First-principles data

crystal; symmetry; case; theory; remark; result; measured
Al3PAsSb; P3m1; -; rev-vdW-DF2; -; hole mass (harmonic mean over directions) 0.247 m_e; -
CaLaScCu6; P6/mmm; in the CaLaGdCu6 lattice; DFT-HSE06; -; calculated band gap 0.00 eV; -
ZrPt2In; P42/mmc; -; DFT-r2SCAN; -; calculated band gap 0.00 eV; -
HfZrInAl; P4mm; -; DFT-r2SCAN; -; formation energy -0.41 eV per atom; -
Cu4Ga; I-42m; -; DFT-r2SCAN; -; volume 13.7 Å³ per atom; -
Fe3GaIn2; P4/mmm; -; DFT-PBEsol; doubtful; "density of states within about 0.2 eV of the Fermi level 1.078 states/eV per atom; spin polarisation near the Fermi level -61.78 %; magnetocrystalline anisotropy (positive for an easy axis) -0.041 meV/atom; magnetocrystalline anisotropy per volume (positive for an easy axis) -0.454 MJ/m³"; -
Mg2ZnBN3; P63/mmc; -; DD-PBE0; -; calculated band gap 2.42 eV; -
Ti5Zn3; Cmmm; in the Ti5Al3 lattice; HISS+SOC; -; calculated band gap 0.00 eV; -
Nb3Ir3Ge2Si; P-62m; -; DFT-r2SCAN; -; density of states within about 0.2 eV of the Fermi level 0.840 states/eV per atom; -
TbPtC2; Amm2; +2% uniaxial strain along [100]; PBEsol+U; -; "density of states within about 0.2 eV of the Fermi level 0.303 states/eV per atom; mean Fermi velocity 3.879 10⁵ m/s; spin polarisation near the Fermi level 28.82 %; largest spin moment on one atom 5.944 μB"; -
C5H13Cl3N2Zn; P21; external pressure of 2 GPa; rVV10; -; volume 9.8 Å³ per atom; C5H13Cl3N2Zn (P21) at ambient pressure: volume = 11.21 Å³/atom (293 K, diffraction)
Na4IrS4; C2/m; -; DFT-PBEsol; not the ground state; formation energy -0.64 eV per atom; -
C16H11BrO; P1; -; HSE06+D3(BJ); -; "calculated smallest direct gap 3.038 eV; hole mass (harmonic mean over directions) 2.617 m_e"; -
MgZn3Se4; Cc; -; DFT-PBEsol; -; calculated band gap 1.50 eV; -
Sc2Bi2Sb2Te9; Cm; -; rev-vdW-DF2; -; calculated smallest direct gap 0.660 eV; -
Pd2Pt6Ga; Imm2; -; r²SCAN+SOC; -; density of states within about 0.2 eV of the Fermi level 0.957 states/eV per atom; -
Ni2Cu3Pt3Al2; Pm; in the Ni2Cu3Ag3Al2 lattice; DFT-r2SCAN; -; mean distance to the nearest neighbour 2.582 Å; -
BaCaAg2Te2F2; P4mm; -; evGW0@r²SCAN; -; calculated band gap 2.54 eV; -
L12 Fe3Ge; -; uniaxially strained by +2% along [001], zero transverse strain; PBEsol+SOC; -; magnetic moment 1.57 μB per atom; unstrained Fe3Ge (cubic L1_2 (ε1), Pm-3m): saturation moment per atom = 1.65 μB (0 K)
K2TeBr4I2; C2/m; -1% equibiaxial strain in (010); DFT-r2SCAN; -; volume 37.5 Å³ per atom; -
Ga7P2AsSb4; R3m; -; PET-OMAD-S (machine-learned potential); -; "elastic constant C44 27.16 GPa; Poisson's ratio (Hill average) 0.273; Vickers hardness (empirical estimate) 4.580 GPa; longitudinal speed of sound in a polycrystal 4.300 km/s; transverse speed of sound in a polycrystal 2.404 km/s; elastic Debye temperature 272.0 K"; -
MgCu7S5Se3; P3m1; -; DFT-r2SCAN; -; formation energy -0.36 eV per atom; -
Sc2Ru3Co; R-3m; +1% uniaxial strain along [0001]; DFT-r2SCAN; -; volume 15.6 Å³ per atom; -
MgGeO3; P21/m; -; HSE06+BSE; -; "binding energy of the lowest direct exciton 0.762 eV; energy of the lowest bright exciton 4.646 eV; refractive index at 589 nm with excitons 1.803"; MgGeO3 (phase not stated): refractive index = 1.759 (at 589 nm, greatest principal value)
Pb7STe6; R-3m; external pressure of 2 GPa; MACE-MPA-0 (machine-learned potential); -; volume 32.6 Å³ per atom; -
CoNi7B4; Cmm2; -; DFT-r2SCAN; -; volume 8.5 Å³ per atom; -
C8H18N2O4; C2/m; -; r²SCAN+D3(BJ); -; "lattice constant a 13.35 Å; lattice constant c 5.718 Å; density 1.342 g/cm³; mean distance to the nearest neighbour 1.118 Å; β of the conventional cell 102.3 °; shortest distance from H to its first shell of neighbours 1.064 Å"; a = 13.17, b = 7.182, c = 5.798 Å (single crystal, 298 K, single-crystal X-ray diffraction, on the paper's own axes)
VMo2; P21/m; -; RPA@r²SCAN; -; formation energy -0.10 eV per atom; -
Mg2Cd5Te7; R3m; -; DFT-PBEsol; -; electron effective mass 0.08 electron masses; -
HfSn2S6; P-31m; -; MACE-MPA-0+D3(BJ) (machine-learned potential); -; bulk modulus 48 GPa; -
TiB2; P6/mmm; in the CrB2 lattice; DFT-PBEsol; -; "elastic constant C33 730.0 GPa; elastic constant C44 413.3 GPa; Poisson's ratio (Hill average) 0.162; longitudinal speed of sound in a polycrystal 13.22 km/s; transverse speed of sound in a polycrystal 8.397 km/s; elastic Debye temperature 1412 K"; "unstrained TiB2 (P6/mmm): C33 = 432 GPa (single crystal, dynamic resonance), Poisson's ratio = 0.11 (polycrystal), longitudinal speed of sound = 10.93 km/s (ceramic of density 4.452 g/cm3), transverse speed of sound = 7450 m/s (ceramic, ultrasonic), Debye temperature = 1024 K; unstrained TiB2 (hexagonal, P6/mmm): C44 = 250 GPa (single crystal, 298 K)"
Li5PO; P4/mmm; -; DFT-HSE06; -; calculated band gap 1.26 eV; -